First-principles data

Cr2 Rh9 W1 in P-3m1 by r²SCAN -> volume 13.8 Å³ per atom
alpha-quartz SiO2 in P3221 by Tersoff (force field) -> volume 13.7 Å³ per atom; vs observed: volume 12.58 Å³/atom (298 K, diffraction)
CsAuZnSe2 in Cmme by BEEF-vdW -> volume 31.4 Å³ per atom
Mg4 N6 Nb1 P1 in Cm by optPBE-vdW -> volume 12.3 Å³ per atom
Ag1 K2 Na1 O2 in I4/mmm by HSE12s -> volume 21.3 Å³ per atom
PtCoO₂ delafossite by r²SCAN -> volume 10.2 Å³ per atom
Al7 Ba2 Si1 in P-4m2 by PET-OMat-S (machine-learned potential) -> volume 23.5 Å³ per atom
Ag2 Si2 Sr1 in I4/mmm by r²SCAN -> volume 20.2 Å³ per atom; vs observed: volume 20.11 Å³/atom (diffraction)
Bi3 Ga1 Se6 in R3m by DFT-LDA -> volume 25.3 Å³ per atom
Fe8Co2AlSn in I4/mmm by HSE -> volume 13.1 Å³ per atom
Cu3 S2 Te2 V1 in Cmm2 by PET-OMAD-S (machine-learned potential) -> volume 21.6 Å³ per atom
manganese aluminum in P4/mmm by r²SCAN (remark: doubtful) -> volume 13.9 Å³ per atom